DFT results

crystal, symmetry, case, method, computed Eg (direct) [eV], measured
rhombohedral ZnMgAsI, R-3m, -, r2SCAN0, 2.882, -
rhombohedral AuK4RbP2, R-3m, -, DFT-LDA, 1.264, -
CuNbO3, C2/m, +2.4% biaxial strain in the (001) plane, GGA-PBEsol, 1.051, "unstrained CuNbO3 (C2/m): smallest direct gap 2.09 eV (powder, diffuse reflectance)"
tetragonal ZrZnCu2Se4, I-42m, "+3% shear, axes [001] and [100]", GGA-PBEsol, 0.804, -
rhombohedral ordered Ba0.8Ca0.2Se, R-3m, "+2.25% shear, axes [0001] and [1-100]", PBEsol+D3(BJ), 2.046, -
cubic ZrCa6Se8, Fm-3m, -1.2% (111) biaxial strain, GGA-PBEsol, 1.446, -
rhombohedral HgMgLi2F6, R3, -, GGA-PBEsol, 3.034, -
fluorite-type SrCl2, -, +2.4% biaxial (111) strain at constant perpendicular cell length, HSE03, 6.492, unstrained SrCl2 (Fm-3m): band gap 7.5 eV